Simulation summary

Calculations on CdZnO2 (space group R3m) with SevenNet-l3i5 (machine-learned potential) yield an atomic volume of 14.6 Å³/atom.

With r2SCAN, we obtain for Hf4WSi5 (space group R-3m, no. 166) (under an applied pressure of 6 GPa) an atomic volume of 17.6 Å³/atom.

With CHGNet 0.3.0 (machine-learned potential), we obtain for TiCrO4 (space group Pmn21) an atomic volume of 11.4 Å³/atom.

Calculations on SrAl2TiO6 (space group P4/mmm, no. 123) with r2SCAN+rVV10 yield an atomic volume of 9.7 Å³/atom.

With PBE, we obtain for V2SiGe (space group Pmmm) an atomic volume of 13.8 Å³/atom.

With SevenNet-l3i5 (machine-learned potential), we obtain for PbOSe (space group P213, no. 198) an atomic volume of 20.6 Å³/atom.

Calculations on ordered BaS0.5Te0.5 (space group R-3m, no. 166) ((0001)-plane biaxial strain: -1.5%) with PBEsol+D3 yield an atomic volume of 35.4 Å³/atom.

Calculations on TaNbC (space group P3m1, no. 156) with PET-MAD-S 1.6 (machine-learned potential) yield an atomic volume of 14.0 Å³/atom.

Calculations on ordered In0.5Sc0.5N (space group R3m, no. 160) with PBEsol yield an atomic volume of 14.8 Å³/atom.

Calculations on ordered Ba0.5Sr0.5HfO3 (space group P4/mmm, no. 123) with PET-OMat-S (machine-learned potential) yield an atomic volume of 14.5 Å³/atom.

With PET-MAD-S 1.6 (machine-learned potential), we obtain for CuPt-type In0.5Ga0.5P an atomic volume of 23.0 Å³/atom.

Calculations on Sc2O2Se (space group I-4m2) with PBE yield an atomic volume of 16.4 Å³/atom.

With LDA, we obtain for ordered SnS0.25Se0.5Te0.25 (space group Pmm2, no. 25) ((001)-plane biaxial strain: +1%) an atomic volume of 27.2 Å³/atom.

Experiment gives V (Im-3m) a volume of 13.83 Å³/atom (diffraction). Calculations on bcc V with PBEsol yield an atomic volume of 13.0 Å³/atom.

With PBEsol, we obtain for BaSrCuO3 (space group Imm2, no. 44) ((001)-plane biaxial strain: -0.75%) an atomic volume of 15.5 Å³/atom.

With r2SCAN, we obtain for LiFeZr2O6 (space group Pmm2) (at 8 GPa) an atomic volume of 11.9 Å³/atom.

Experiment gives ThS (Fm-3m) a volume of 22.93 Å³/atom (diffraction). Calculations on ThS (space group Fm-3m) with MACE-MPA-0 (machine-learned potential) yield an atomic volume of 23.4 Å³/atom.

With PBE+D3(BJ), we obtain for ordered Mg0.5Zn0.5H2O2 (space group P2/m, no. 10) ((100)-plane biaxial strain: -2.4%) an atomic volume of 7.7 Å³/atom.

With LDA, we obtain for NaTl3Li4S4 (space group P-43m, no. 215) an atomic volume of 23.5 Å³/atom.

With PET-OMat-S (machine-learned potential), we obtain for Pd4GeSi3 (space group Cmc21) an atomic volume of 15.5 Å³/atom.

In experiments on KMgF3 (Pm-3m), the volume is 12.70 Å³/atom (diffraction). Calculations on perovskite KMgF3 (space group Pm-3m, no. 221) with r2SCAN yield an atomic volume of 12.6 Å³/atom.

With r2SCAN, we obtain for InAl3AsBi3 (space group Cm, no. 8) an atomic volume of 30.9 Å³/atom.

Experiment gives K (Im-3m) at ambient pressure a volume of 75.62 Å³/atom (diffraction). With AM05, we obtain for bcc K (under an applied pressure of 1 GPa) an atomic volume of 56.9 Å³/atom.

With r2SCAN, we obtain for InAl5N6 (space group P3m1, no. 156) an atomic volume of 11.2 Å³/atom.

Calculations on SrBrI (space group P3m1, no. 156) with optB88-vdW yield an atomic volume of 41.0 Å³/atom.

As measured, Sc2O3 (Ia-3) at ambient pressure has a volume of 11.89 Å³/atom (296 K, diffraction). With PET-MAD-S 1.6 (machine-learned potential), we obtain for Sc2O3 (space group R3m) (at 4 GPa) an atomic volume of 12.0 Å³/atom.

Calculations on GeBiSbTe4 (space group I-4m2, no. 119) with PBEsol yield an atomic volume of 31.6 Å³/atom.

With MACE-MPA-0 (machine-learned potential), we obtain for MgPbTi2O6 (space group I4mm) an atomic volume of 14.0 Å³/atom.

Calculations on CdZn2S3 (space group R3) with Stillinger-Weber (force field) yield an atomic volume of 21.4 Å³/atom.

With PBEsol, we obtain for InBAsSb (space group Pmm2, no. 25) ((001)-plane biaxial strain: -1%) an atomic volume of 22.1 Å³/atom.

Calculations on Ti2NbVS8 (space group Pmmm, no. 47) with PBE yield an atomic volume of 19.5 Å³/atom.

With rev-vdW-DF2, we obtain for NbNBr (space group P3m1, no. 156) an atomic volume of 17.9 Å³/atom.